PBE0 run on SrAl2ZrO6 [R32] finished: calculated bandgap energy = 5.9 eV
GGA-PBE run on MgCdS2 [P3m1], cell parameters taken from MgCdSe2 finished: calculated bandgap energy = 1.5 eV
HSE run on WS2, sheet, -1% biaxial strain in its plane finished: calculated bandgap energy = 2.4 eV
PW91 run on KNaZn2F6 [Fm-3m], +3% [001] uniaxial strain, lateral dimensions fixed finished: calculated bandgap energy = 3.7 eV
HSE06@PBE run on Ruddlesden-Popper Sr2HfO4 [I4/mmm] finished: calculated bandgap energy = 5.5 eV
vdW-DF run on NbTaCSi [R3m], cell parameters taken from ZrTaCSi finished: calculated bandgap energy = 0.0 eV
LAK run on O3-NaCoO2 finished: calculated bandgap energy = 2.1 eV
vdW-DF run on thortveitite-type Mn2V2O7, +2.4% strain applied along the [010] axis finished: calculated bandgap energy = 0.6 eV; vs experiment: unstrained Mn2V2O7 (beta, monoclinic thortveitite-like, C2/m): band gap 1.75 eV (powder, UV-vis diffuse reflectance)
r²SCAN run on TaRuCo2 [P4/mmm], under +1.8% shear between [110] and [001] finished: calculated bandgap energy = 0.0 eV
RPBE run on HfTi3O8 [P3m1] finished: calculated bandgap energy = 3.5 eV
rev-vdW-DF2 run on MoReS4 [R3m], under 1.5 GPa finished: calculated bandgap energy = 0.0 eV
mBJ run on CSiO4 [I41md], -2.4% strain applied along the [110] axis finished: calculated bandgap energy = 6.7 eV